Calculated properties

cubic Ti3VMn2C in Fd-3m, #227 | PBEsol | B0: 208 GPa
trigonal TlOsO3 in P-31c, #163 | r²SCAN | B0: 32 GPa
monoclinic CuMnO2 in C2/m, #12 | r²SCAN | B0: 129 GPa; vs lab value: bulk modulus 116 GPa (monoclinic distorted delafossite, powder, synchrotron XRD in diamond anvil cell)
Ruddlesden-Popper SrLa2Al2O7 in I4/mmm, #139 | r²SCAN | B0: 177 GPa; vs lab value: bulk modulus 137 GPa
rhombohedral VMo2MnB8 in R3m, #160 | r²SCAN | B0: 273 GPa
T2-MgAl2C2 in P-3m1 | r²SCAN | B0: 143 GPa
PbFe4PoO9 in Pmc21 | r²SCAN | B0: 79 GPa
tetragonal MgVO2 in I4_1/amd, #141 | r²SCAN | B0: 181 GPa